First-principles data

crystal & space group & method & shear modulus [GPa] & Young's modulus [GPa] & Poisson ratio & density [g/cm³] & hydrostatic bulk modulus [GPa] & universal anisotropy index & measured \\
\hline
RhInBa$_2$O$_6$ & Fm-3m, #225 & r2SCAN & 80.4 & 205 & 0.28 & 7.07 & 153 & 0.02 & - \\
GaAu$_4$Cu$_4$ & I4/mmm, #139 & r2SCAN & 22.2 & 63.5 & 0.43 & 13.9 & 147 & 4.7 & - \\
Pt$_2$RhBa$_6$ & Pnnm, #58 & r2SCAN & 9.1 & 23.9 & 0.31 & 5.62 & 20.2 & 0.26 & - \\
TiPS & Immm & r2SCAN & 92.0 & 222 & 0.21 & 3.97 & 124 & 0.31 & - \\
InTiZr$_2$N & P4/mmm, #123 & r2SCAN & 53.8 & 144 & 0.34 & 6.94 & 150 & 3.1 & - \\
W$_4$V$_5$Nb$_2$ & P-1, #2 & r2SCAN & 65.9 & 180 & 0.37 & 11.8 & 228 & 0.48 & - \\
Cu$_4$RhY & Cmmm, #65 & r2SCAN & 59.8 & 157 & 0.31 & 8.33 & 141 & 0.13 & - \\
Y3Ni4 & Immm & r2SCAN & 30.2 & 81.5 & 0.35 & 6.33 & 90.6 & 0.20 & - \\
IrNiFeNb & Pmmm, #47 & r2SCAN & 119 & 304 & 0.28 & 12.4 & 231 & 0.66 & - \\
Nb$_4$MnO$_{12}$ & P1, #1 & r2SCAN+U & 57.8 & 143 & 0.23 & 4.84 & 87.3 & 0.35 & - \\
Zr2Pd9Ga & P4/mmm & r2SCAN & 78.2 & 205 & 0.31 & 10.8 & 181 & 0.32 & - \\
Cu3NbSe2S2 & Cmm2 & r2SCAN & 26.5 & 65.5 & 0.24 & 4.85 & 41.1 & 0.46 & - \\
GaMo$_4$GeC$_2$ & P-6m2, #187 & r2SCAN & 98.0 & 255 & 0.30 & 8.60 & 214 & 0.35 & - \\
Mn$_2$O$_5$P & Pnma, #62 & r2SCAN+U & 38.9 & 104 & 0.34 & 3.87 & 103 & 0.94 & - \\
GaIn$_8$Ag$_2$ & C2/m, #12 & r2SCAN & 9.2 & 26.0 & 0.41 & 7.42 & 45.8 & 2.5 & - \\
Na6Pb3P4S16 & R3m & r2SCAN & 14.1 & 35.6 & 0.26 & 3.41 & 24.7 & 0.12 & Na6Pb3P4S16 (β (cubic)): density = 3.584 g/cm³ (173 K, from X-ray cell) \\
IrLa$_4$ & I4$_1$/amd, #141 & r2SCAN & 16.2 & 42.2 & 0.30 & 7.04 & 35.5 & 0.07 & - \\
NbInO$_4$ & Cmmm, #65 & r2SCAN & 82.9 & 218 & 0.31 & 6.09 & 183 & 2.7 & NbInO4 (P2/c): bulk modulus = 179 GPa (powder, synchrotron X-ray diffraction under pressure) \\
AlGa$_2$AsSe$_3$ & Cm, #8 & r2SCAN+rVV10 & 29.0 & 72.1 & 0.24 & 4.71 & 46.4 & 0.89 & - \\
Ca3P3N7 & P2/c & r2SCAN & 50.6 & 131 & 0.29 & 3.22 & 96.9 & 3.0 & - \\
AlAgSe$_2$ & P-4m2, #115 & r2SCAN+rVV10 & 16.7 & 45.9 & 0.38 & 5.01 & 62.4 & 1.2 & AlAgSe2 (chalcopyrite, I-42d): density = 5.07 g/cm³ (X-ray) \\
CoCr$_2$V$_8$ & C2/m, #12 & r2SCAN & 63.2 & 173 & 0.37 & 6.91 & 217 & 1.6 & - \\
fingerite (V$_6$Cu$_{11}$O$_{26}$) & - & r2SCAN & 44.2 & 112 & 0.27 & 4.82 & 74.4 & 0.72 & density = 4.776 g/cm³ (fingerite, from X-ray cell) \\
Ga$_4$Au$_3$CuY$_2$ & P-4m2, #115 & r2SCAN & 30.7 & 84.4 & 0.37 & 9.74 & 109 & 0.27 & - \\